Simulation summary

[r2SCAN] Nb2PdSi2 [Immm], -1.5% uniaxial strain along [100] (remark: without LO-TO splitting): highest Γ-point phonon frequency = 496 cm^-1
[optB88-vdW] Ta2Al3Si [Fmmm] (remark: without LO-TO splitting): highest Γ-point phonon frequency = 405 cm^-1
[r2SCAN] PdAl [P213], -1% biaxial strain in the (001) plane (remark: without LO-TO splitting): highest Γ-point phonon frequency = 351 cm^-1
[r2SCAN] In4AlP2Sb3 [R3m] (remark: without LO-TO splitting): highest Γ-point phonon frequency = 418 cm^-1
[MACE-MPA-0 (machine-learned potential)] LaV2CoIr [Cmcm] (remark: doubtful: it relaxed to a cell whose proportions differ from the given one's by over 8%; without LO-TO splitting): highest Γ-point phonon frequency = 239 cm^-1
[PBEsol] Al3PBi2 [P3m1] (remark: without LO-TO splitting): highest Γ-point phonon frequency = 409 cm^-1
[HSE06] zincblende SiGe, +2.25% uniaxial strain along [110], other dimensions held (remark: without LO-TO splitting): highest Γ-point phonon frequency = 418 cm^-1; vs experiment: Si0.5Ge0.5 (diamond-type random alloy, Fd-3m): highest zone-centre phonon = 490 cm⁻¹ (film, 300 K, Raman scattering)
[rVV10] Cd2Al2Se3Te2 [P-3m1], on the lattice of Mg2Al2Se3Te2 (remark: without LO-TO splitting): highest Γ-point phonon frequency = 444 cm^-1